DFT results

LDA gives a Co atom occupying a Ni lattice site (Co_Ni) in NiTeSe (P3m1, trigonal) (substituted fraction x = 1/9) (remark: doubtful: it includes the strain energy of another functional's geometry) a substitutional energy of -0.03 eV. SevenNet-l3i5 (machine-learned potential) gives a neutral Na vacancy (V_Na) in NaMgBO₃ (C2/c, monoclinic) (36-atom supercell, referenced to the pure elements) an E_f of 3.46 eV. r²SCAN gives Li₂ZnGe (F4̄3m, cubic) a density of states within about 0.4 eV of the Fermi energy of 0.030 states/eV per atom. PBEsol gives the (010) surface of TiCoSi (Pnma) (7.3 Å film) a density of states within about 0.2 eV of the Fermi energy of 0.943 states/eV per atom. r²SCAN predicts that ordered RuP₀.₅Sb₀.₅ (100) (Pmn2₁, orthorhombic) (7.9 Å slab) (remark: doubtful: it includes the strain energy of another functional's geometry) has a surface energy γ of 1.26 J/m². PBEsol gives monoclinic cobalt monogermanide (100) (C2/m, monoclinic) (16.9 Å slab) (remark: doubtful: it includes the strain energy of another functional's geometry) a surface energy γ of 2.00 J/m². PBEsol predicts that an I atom occupying a S lattice site (I_S) in ordered GeS₀.₅Te₀.₅ (Cm, monoclinic) (-2% biaxial strain in the (100) plane ({0001} of the parent hexagonal lattice), 1 in 9 substituted) has a calculated energy gap between occupied and unoccupied states of 0.000 eV. HSE06 gives Pb₄SnTe₅ (112̄0) (R3̄m, rhombohedral) (9.1 Å slab) an electron affinity χ of 3.71 eV. PBEsol+D3(BJ) gives Cd substituting for Ga (site 1 of 2) in GaSe (P-6m2) (1 in 16) (remark: doubtful: it includes the strain energy of another functional's geometry) a substitutional energy of 1.11 eV. LDA gives ordered In₀.₅Ga₀.₂₅Al₀.₂₅Sb₀.₅As₀.₅ (Pmm2, orthorhombic) a G_Hill of 28.06 GPa, a Hill Young's modulus EH of 72.30 GPa, a maximum zone-centre vibrational frequency of the computational cell of 321.4 cm^-1, a ΔE_mix vs. Pmm2 In₂GaAlSb₄ and Pmm2 In₂GaAlAs₄ of 26.37 meV per atom, a Hill-averaged Poisson ratio of 0.288 and an estimated Vickers hardness (empirical correlation) of 4.238 GPa. LDA gives a neutral Ge vacancy (V_Ge) (next to 1 S and 2 Se) in ordered Sn₀.₂₅Ge₀.₇₅S₀.₂₅Se₀.₇₅ (Pm, monoclinic) (32-atom supercell, referenced to the pure elements) (remark: doubtful: it includes the strain energy of another functional's geometry) an E_f of 1.70 eV. Experimentally, C (Fmmm) has a volume of 8.74 Å³/atom (diffraction). rVV10 predicts that C (carbon) (Fmmm, orthorhombic) has an average volume per atom of 9.0 Å^3/atom. HSE06@PBE predicts that GaAlSe₃ (010) (Cc, monoclinic) (10.3 Å slab) has an IP of 6.55 eV. PBE predicts that the neutral Ga self-interstitial (Gaᵢ) in ordered In₀.₂₅Ga₀.₇₅Sb (Amm2, orthorhombic) (32-atom supercell, referenced to the pure elements) (remark: doubtful) has an E_f of 1.13 eV. PBEsol predicts that a neutral Ge vacancy (site 6 of 7) in SnGe7 (P3m1) (32-atom cell, Sn-rich) (remark: doubtful) has an E_f of 2.27 eV. PET-OMAD-S (machine-learned potential) gives a neutral B vacancy (V_B) in BAlAsSb (Pmm2, orthorhombic) (32-atom supercell, referenced to the pure elements) an E_f of -0.52 eV.